Crystal	Symmetry	System	Method	Remark	Result	expt.
alpha-Na<sub>2</sub>MgPb	-	-	LAK	-	atomic volume 29.6 A^3/atom	volume 28.75 Å³/atom (293 K, diffraction)
EuYRu<sub>4</sub>Al<sub>6</sub>	#191	-	GGA-PBEsol	-	formation energy -0.50 eV/atom	-
BaEuZr<sub>2</sub>O<sub>6</sub>	#123	-	PBE+U	-	magnetization M 0.70 Bohr magnetons per atom	-
hcp Re	-	-	GGA-PBE	-	electronic density of states near the Fermi level (within about 0.2 eV) 0.870 states/eV per atom; mean Fermi speed 5.378 10⁵ m/s	-
ScBAlN<sub>3</sub>	#156	-	GGA-PBEsol	-	mass density 4.171 g/cc; average nearest-neighbour interatomic distance 1.981 Å; cell parameter a 2.870 Å; unit-cell parameter c 6.961 Å; mean B-site bond distance (CN = 6) 1.918 Å	-
ordered In<sub>0.25</sub>Ga<sub>0.75</sub>Te	#156	-	r2SCAN+D3(BJ)	-	directional harmonic mean hole mass ⟨1/m<sub>h</sub>*⟩⁻¹ 0.225 m0	-
NbW<sub>3</sub>Se<sub>8</sub>	#25	-	rev-vdW-DF2	doubtful: it includes the strain energy of another functional's geometry	formation energy -0.60 eV/atom	-
LaAlGe	#109	-	r²SCAN	doubtful	electronic density of states near the Fermi level (within about 0.2 eV) 0.187 states/eV per atom	-
GaAlNAs	Pmm2	+2.25% biaxial strain in the (001) plane	AM05	-	electronic density of states near the Fermi level (within about 0.2 eV) 0.128 states/eV per atom	-
Ni4GeSi	Pmc21	-0.8% biaxial strain in the (100) plane	GGA-PBEsol	-	maximum first-shell Si–neighbour separation r<sub>max</sub> 2.682 Å; lattice strain perpendicular to the (100) planes 0.780 %	-
NbRh	#51	shear strain of +3% between the [010] and [100] directions	SCAN	-	electronic density of states near the Fermi level (within about 0.2 eV) 0.890 states/eV per atom; mean Fermi speed 4.259 10⁵ m/s	-
GeSi11	Pmm2	+1% uniaxial strain along [010]	GGA-PBEsol	-	lowest zone-center optical phonon frequency (negative if imaginary) 90.63 cm⁻¹	-
ordered Sn<sub>0.2</sub>Si<sub>0.8</sub>C	#160	-	PET-OMAD-S (machine-learned potential)	-	formation energy 0.05 eV/atom	-
ordered InP<sub>0.8</sub>As<sub>0.2</sub>	#44	under uniaxial strain of -1.5% in the [010] direction	GGA-PBE	-	E(ε) − E(0) 1.589 meV/atom; σ (uniaxial, tension positive) -1.247 GPa	-
NiZnInBi	P3m1	+1.5% biaxial strain in the (0001) plane	PET-MAD-S 1.6 (machine-learned potential)	-	E(ε) − E(0) 3.555 meV/atom; mean biaxial stress (tension positive) 1.818 GPa	-
ScYOsMg	#216	-	GGA-PBEsol	without LO-TO splitting	highest-frequency Γ mode without LO–TO splitting 285 cm⁻¹	-
rock salt ScAs	#225	-	GGA-PBEsol	-	atomic volume 19.8 A^3/atom	volume 20.39 Å³/atom (diffraction)
ordered Sc<sub>0.4</sub>In<sub>0.2</sub>Ga<sub>0.4</sub>N	#166	in the unit cell of Sc<sub>2</sub>InAl<sub>2</sub>N<sub>5</sub>	LAK	doubtful	directional harmonic mean hole mass ⟨1/m<sub>h</sub>*⟩⁻¹ 0.504 m0	-
CdZn<sub>2</sub>Se<sub>3</sub>	#186	-	r²SCAN	-	ΔE relative to the P3m1 ordered structure (33% unlike pairs) 0.009 meV/atom	-
Mn<sub>5</sub>Fe<sub>5</sub>B<sub>4</sub>Si<sub>2</sub>	#8	biaxial ε<sub>∥</sub> = -2%, (001) plane	PET-OMat-S (machine-learned potential)	-	E(ε) − E(0) 9.563 meV/atom; mean biaxial stress (tension positive) -7.840 GPa	-
TiFePt<sub>2</sub>Ni<sub>4</sub>	#47	in the unit cell of MnFePt<sub>2</sub>Ni<sub>4</sub>	DFT-LDA	-	electronic density of states near the Fermi level (within about 0.2 eV) 0.688 states/eV per atom; near-E<sub>F</sub> spin polarization -30.86 %; maximum local spin moment 2.919 μB	-
A15 Ti<sub>3</sub>Pt	-	under uniaxial strain of -1.5% in the [111] direction	GGA-PBE	-	cell parameter a 5.033 Å; mass density 8.825 g/cc; average nearest-neighbour interatomic distance 2.586 Å; minimum first-shell distance around Ti 2.517 Å; maximum first-shell Ti–neighbour separation r<sub>max</sub> 3.094 Å; average transverse strain 0.543 %	unstrained Ti3Pt (A15, Pm-3n): a = 5.024 Å
ZrTaGe2	No. 25	on the lattice of TiTaGe2	PW91	-	electronic density of states near the Fermi level (within about 0.2 eV) 0.461 states/eV per atom; mean Fermi speed 5.754 10⁵ m/s	-
FeNi	#221	-	GGA-PBEsol	-	formation energy 0.10 eV/atom	-
ordered Zr<sub>0.25</sub>Ti<sub>0.75</sub>Si<sub>0.5</sub>Ge<sub>0.5</sub>	#6	-	CHGNet 0.3.0 (machine-learned potential)	-	atomic volume 16.3 A^3/atom	-
TaW<sub>2</sub>Ti	#47	-	EAM (force field)	without LO-TO splitting	highest-frequency Γ mode without LO–TO splitting 282 cm⁻¹	-
VS2	-	sheet, +3% uniaxial strain in its plane, at right angles to a shortest lattice vector, other dimensions held	GGA-PBEsol	doubtful	E(ε) − E(0) 7.810 meV/atom	-
ordered HfSe<sub>1.5</sub>S<sub>0.5</sub>	-	2D form, uniaxial strain of -0.8% parallel to the shortest primitive vector	PET-OMAD-S (machine-learned potential)	-	E(ε) − E(0) 0.470 meV/atom; uniaxial stress as force per unit width (positive for tension) -0.486 N/m	-
MgZnO2	P4/mmm	-3% uniaxial strain along [110]	GGA-PBEsol	-	cell parameter a 2.975 Å; unit-cell parameter c 4.279 Å; mass density 5.338 g/cc; average nearest-neighbour interatomic distance 2.060 Å; minimum first-shell distance around Zn 2.060 Å; maximum first-shell Zn–neighbour separation r<sub>max</sub> 2.147 Å	-
VSnSSe<sub>3</sub>	#6	in the unit cell of VPtSSe<sub>3</sub>	PBE+D3(BJ)	-	magnetization M 0.16 Bohr magnetons per atom	-
Pb<sub>2</sub>HgI<sub>6</sub>	#156	-	PET-OMat-S (machine-learned potential)	doubtful: it includes the strain energy of another functional's geometry	formation energy -0.64 eV/atom	-
FeCoMn<sub>4</sub>O<sub>8</sub>	#216	-	PBE+U	-	magnetization M 0.64 Bohr magnetons per atom	-